Crystal & Symmetry & Case & Functional & Remark & Result & experiment \\
\hline
Pt3NiGeSi3 & Pm, monoclinic & - & PBE & - & volume 15.0 Å³ per atom & - \\
Ga5AlP5As & Cm, monoclinic & - & MACE-MPA-0 (machine-learned potential) & - & lowest optical phonon at the zone centre (negative if imaginary) 62.21 cm⁻¹ & - \\
3C-SiC & F-43m, cubic & +1% uniaxial strain along [110] & PW91 & - & electron effective mass 0.30 electron masses & unstrained SiC (zincblende, F-43m): electron mass 0.31 m_e \\
NbAl5 & R-3c, rhombohedral & - & MACE-MPA-0 (machine-learned potential) & - & bulk modulus 129 GPa & - \\
Yb2SO & P4/mmm, tetragonal & - & PBE & - & bulk modulus 78 GPa & - \\
TlPI4 & Cmmm & - & PBEsol & - & density 5.335 g/cm³; mean distance to the nearest neighbour 2.853 Å; lattice constant a 10.61 Å; lattice constant b 10.63 Å; lattice constant c 4.102 Å; mean distance from the P site to its 6 nearest neighbours 2.779 Å & - \\
lisitsynite (KBSi2O6) & - & at 4.5 GPa & HSE03 & - & calculated smallest direct gap 7.528 eV & - \\
BiSb3Te6 & R-3m, rhombohedral & - & PBE+D3 & doubtful: it includes the strain energy of another functional's geometry & formation energy -0.15 eV per atom & - \\
Ta2O5 & Pmm2, orthorhombic & - & MACE-MPA-0 (machine-learned potential) & doubtful & volume 12.8 Å³ per atom & Ta2O5 (Pmmm): volume 12.73 Å³/atom (diffraction) \\
Ge3Hf3N8 & Pm, monoclinic & - & AM05 & doubtful: it includes the strain energy of another functional's geometry & formation energy -0.72 eV per atom & - \\
ordered Si0.0625Ge0.9375 & P3m1, trigonal & +1% biaxial strain in the (0001) plane & Tersoff (force field) & - & energy relative to the unstrained cell 2.550 meV/atom; mean in-plane stress, positive in tension 1.788 GPa & - \\
FeNi & P4/mmm, tetragonal & on the lattice of FePd & PBE & - & density of states within about 0.2 eV of the Fermi level 0.831 states/eV per atom; mean Fermi velocity 3.852 10⁵ m/s; spin polarisation near the Fermi level -55.19 %; largest spin moment on one atom 2.877 μB & unstrained Fe0.5Ni0.5 (alloy, Fm-3m): ordered moment 2.54 μB (single crystal, for Fe, 300 K, disordered, neutron scattering) \\
PbGeSSe & Pmn2_1, orthorhombic & +4.5% shear strain between [001] and [100] & PBEsol & - & calculated smallest direct gap 0.485 eV & - \\
2H-Si0.5Ge0.5 & - & - & PET-OMat-S (machine-learned potential) & - & volume 21.9 Å³ per atom & - \\
ordered Zr0.75Ti0.25O2 & I-42m, tetragonal & - & PBE & - & hole mass (harmonic mean over directions) 1.695 m_e & - \\
ordered Sn0.5Ge0.5Sb2Te4 & - & two-dimensional structure, +2% biaxial strain in its plane & LDA & - & electron effective mass 0.10 electron masses & - \\
WGeSi & I4mm & - & SevenNet-l3i5 (machine-learned potential) & without LO-TO splitting & highest zone-center phonon 411 cm⁻¹ & - \\
V5NbC3N3 & P3m1, trigonal & - & GFN1-xTB (tight binding) & - & volume 8.3 Å³ per atom & - \\
ordered In0.75Ga0.25N & P3m1, trigonal & -2% biaxial strain in the (0001) plane & PBE & - & lattice constant a 3.423 Å; lattice constant c 11.52 Å; density 6.681 g/cm³; mean distance to the nearest neighbour 2.081 Å; shortest distance from N to its first shell of neighbours 1.946 Å; longest distance from N to its first shell of neighbours 2.197 Å & - \\
TiHfCN & P4/mmm, tetragonal & - & SevenNet-l3i5 (machine-learned potential) & - & bulk modulus 267 GPa & - \\
La2MoSbSe2 & P-4m2, tetragonal & at 3 GPa & PBE & - & change in volume -4.009 % & - \\
Sn2BiNbO6 & P4/mmm & - & PBE & - & density of states within about 0.2 eV of the Fermi level 0.232 states/eV per atom & - \\
ZnSnN2 & R-3m & on the lattice of ZnGeN2 & PBEsol & doubtful & hole mass (harmonic mean over directions) 0.436 m_e & - \\
A15 V3Sn & - & - & PET-OMat-S (machine-learned potential) & - & volume 15.3 Å³ per atom & volume 14.99 Å³/atom (diffraction) \\